Calculated properties

## CsCl-type InLa (No. 221)
DFT-PBEsol results
electronic DOS in a window of about ±0.2 eV centered on the Fermi energy: 0.595 states/eV per atom
mean Fermi velocity ⟨vF⟩: 3.312 10⁵ m/s
Hill shear modulus: 21.97 GPa
VRH-averaged elastic modulus E: 58.04 GPa
C11: 65.20 GPa
C12: 48.54 GPa

## NaCl-type sodium bromide
DFT-PBE results
cell volume per atom: 27.5 A^3/atom
measured: volume 26.64 Å³/atom (diffraction)

## Ga3AlAs4 (No. 156), at a pressure of 2 GPa
r²SCAN+D4 results
calculated minimum vertical band gap: 0.977 eV
measured: Ga0.75Al0.25As (alloy, F-43m): band gap 1.81 eV (film, 300 K, direct, reflectivity)

## NiZnO2 (No. 115)
DFT (r2SCAN) results
remark: not the ground state
calculated Eg: 0.00 eV